Ag3Pt4 (I4/mmm) by r2SCAN → DOS near E_F (about ±0.4 eV) 0.855 states/eV per atom
ZnAl2Se4 (I41/amd), P substituting for Se, 1 in 32 by HSE06 → calculated largest eigenvalue gap in the neighborhood of the Fermi level 2.214 eV, calculated E_LUMO − E_HOMO 0.000 eV; vs experimental value: undoped ZnAl2Se4 (I-4): band gap 3.52 eV (13 K, optical energy gap)
Mg2CdZn2O5 (C2), neutral missing O atom (VO) (next to 2 Mg and 2 Zn), 30-atom cell, from the pure elements by r2SCAN → defect formation energy 5.1 eV
ErCoSi2 (Cmcm) by PBEsol → cell parameter a 3.979 Å, b-axis length 16.22 Å, c lattice constant 3.886 Å, crystal density 7.476 g/cm3, mean nearest-neighbour distance 2.412 Å, minimum interatomic distance 2.201 Å
Pd6AgAl2 (Fmmm) by MACE-MPA-0 (machine-learned potential) → Hill-averaged shear modulus G_H 46.27 GPa, Young's modulus E in the Hill approximation 125.3 GPa, Voigt-Reuss-Hill Poisson ratio ν_VRH 0.354, longitudinal acoustic velocity (polycrystalline average) 4.596 km s⁻¹, polycrystalline transverse sound velocity 2.187 km s⁻¹, Debye temperature (elastic) 295.2 K
AgAu5In2 (C2) by MACE-MPA-0 (machine-learned potential) → Debye temperature (elastic) 118.9 K
Mn2Ge (P63/mmc), substitutional Zn on the Ge site (ZnGe), 1 in 12 by PET-OMat-S (machine-learned potential) → substitutional energy 0.6 eV
CrRh5 (P-62m), (10-10) surface, 12.0 Å film by r²SCAN+rVV10 → calculated E_g 0.0 eV
Ta2WMoS8 (P-6m2) by rev-vdW-DF2 → DOS near E_F (about ±0.4 eV) 0.343 states/eV per atom, Hill-averaged shear modulus G_H 34.19 GPa, Young's modulus E in the Hill approximation 85.57 GPa, elastic stiffness c11 210.2 GPa, elastic stiffness c12 62.43 GPa, elastic stiffness c13 8.12 GPa
μ-Ta7Fe6, (10-11) surface, 8.4 Å film by PBEsol → mean nearest-neighbour distance 2.511 Å, extent of the slab's atomic coordinates along the surface normal 7.513 Å, minimum interatomic distance 2.312 Å
LaAl3Si (I4mm) by r2SCAN → cell parameter a 4.252 Å, c lattice constant 11.13 Å
LaAuAgGe2 (I-4m2), (100) surface, 8.7 Å film by HSE06 → DOS near E_F (about ±0.2 eV) 0.410 states/eV per atom
Ca2MnBr6 (C2/m), two-dimensional structure, 2 layers by r²SCAN+rVV10 (remark: doubtful) → direction-averaged hole mass m_h (harmonic mean) 1.051 m0
ZrNiCuAl (F-43m), Fe substituting for Cu, 1 in 8 by PBEsol (remark: doubtful) → total magnetic moment per cell 1.02 μ_B, maximum spin magnetic moment on a single atom 0.744 μ_B
Ti8In (I4/mmm) by r²SCAN+rVV10 → DOS near E_F (about ±0.2 eV) 1.054 states/eV per atom
Ca2SnO4 (Pbam), substitutional Ti on the Sn site (TiSn), 1 in 4 by PBEsol → calculated largest eigenvalue gap in the neighborhood of the Fermi level 2.656 eV, calculated E_LUMO − E_HOMO 2.656 eV; vs experimental value: undoped Ca2SnO4 (Pbam): band gap 5.05 eV
NbMoGe4 (C2/m), substitutional Re on the Mo site (ReMo), 1 in 6 by PBEsol → DOS near E_F (about ±0.4 eV) 0.327 states/eV per atom
BaMnO3 (R3m), substitutional S on the O site (SO) (site 3 of 3), 1 in 18 by r2SCAN → total magnetic moment per cell 6 μ_B, maximum spin magnetic moment on a single atom 2.629 μ_B
CaZr5N6 (C2/m), (0 1 0) surface, 14.6 Å film by BEEF-vdW (remark: doubtful: it includes the strain energy of another functional's geometry) → E_surf 3.0 J m-2
Nb2Co7 (C2/m), (001) surface, 5.8 Å film by PBEsol+DMFT → largest persistent d-electron local moment in the paramagnet 0.731 μ_B, largest instantaneous d-shell magnetic moment 1.782 μ_B, quasi-particle mass in units of the bare band mass 1.904
TaNb11 (Immm), (0 0 1) surface, 4.9 Å film by HSE06 (remark: doubtful: it includes the strain energy of another functional's geometry) → E_surf 2.3 J m-2
Ag12In3Sn (Fmmm), neutral missing Ag atom (VAg) (next to 8 Ag and 4 In), 32-atom cell by r2SCAN → DOS near E_F (about ±0.4 eV) 0.325 states/eV per atom
Sr5AgZn4 (P4/mmm), (1 1 0) surface, 8.1 Å film by r2SCAN → DOS near E_F (about ±0.2 eV) 0.865 states/eV per atom
NbSn2S4Se2 (C2/m) by optB88-vdW → DOS near E_F (about ±0.4 eV) 0.334 states/eV per atom